Ni5GaP (P4/mmm), +1.6% biaxial strain in the (100) plane by LDA → DOS within ~0.2 eV of E<sub>F</sub> 0.189 states/eV per atom, E(ε) − E(0) 5.526 meV per atom, average in-plane stress (tensile positive) 4.905 GPa
rhombohedral In<sub>2</sub>Ga<sub>2</sub>BAs<sub>5</sub> (No. 160) by MACE-MPA-0 (machine-learned potential) → lowest optical phonon frequency at Γ (imaginary shown as negative) 31.68 1/cm
UPO (P4/nmm) by PBEsol → lowest optical phonon frequency at Γ (imaginary shown as negative) 93.02 1/cm
tetragonal dimolybdenum boride, +1% uniaxial strain along [001] by r2SCAN → atomic volume 12 Å3/atom [lab value: unstrained Mo2B (I4/mcm): volume 12.15 Å³/atom (diffraction)]
monoclinic Ni<sub>3</sub>Ag<sub>6</sub>InSb (No. 8), +0.5% uniaxial strain along [010] by PBEsol → DOS within ~0.4 eV of E<sub>F</sub> 0.522 states/eV per atom, E(ε) − E(0) 0.069 meV per atom, applied uniaxial stress (σ > 0 for tension) 0.163 GPa
trigonal NbPtSe<sub>2</sub>Te<sub>2</sub> (No. 164) by PBEsol+DMFT → largest screened d-shell local moment in the paramagnetic phase 0.234 μ_B, max. instantaneous d moment 1.776 μ_B, quasi-particle mass in units of the bare band mass 1.149
tetragonal Ba<sub>3</sub>YZn<sub>4</sub> (No. 123) by PBEsol → DOS within ~0.2 eV of E<sub>F</sub> 0.778 states/eV per atom
orthorhombic Zn<sub>5</sub>Ir<sub>6</sub>Al (No. 71), +2% uniaxial strain along [100] by r2SCAN+D3(BJ)-ATM → calculated band gap 0.0 eV
monoclinic C<sub>10</sub>H<sub>4</sub>Br<sub>2</sub>N<sub>4</sub>S<sub>4</sub> (No. 14), at 4 GPa by HSE06+D3(BJ) → calculated direct band gap 1.890 eV
trigonal InSnCrF<sub>6</sub> (No. 143) by rVV10 → atomic volume 16 Å3/atom
trigonal AuCuIn<sub>2</sub>Bi<sub>4</sub> (No. 156) by r2SCAN → E<sub>form</sub> 0.1 eV per atom
tetragonal Ir<sub>3</sub>Pt<sub>4</sub>Cu (No. 123), on the lattice of Co3Pt4Cu by r2SCAN+rVV10 → calculated band gap 0.0 eV
cubic HgSnBi<sub>2</sub> (No. 225), at 3 GPa by r2SCAN → atomic volume 27 Å3/atom
tetragonal Ti<sub>4</sub>FeAu (No. 123) by LAK (remark: doubtful: it includes the strain energy of another functional's geometry) → E<sub>form</sub> -0.1 eV per atom
KTlZn2As2 (P-3m1) by SevenNet-l3i5 (machine-learned potential) → atomic volume 26 Å3/atom
rhombohedral cesium hexafluoroiodate(V) (CsIF<sub>6</sub>) (No. 166) by PBEsol → conduction-band effective mass 2.36 m_e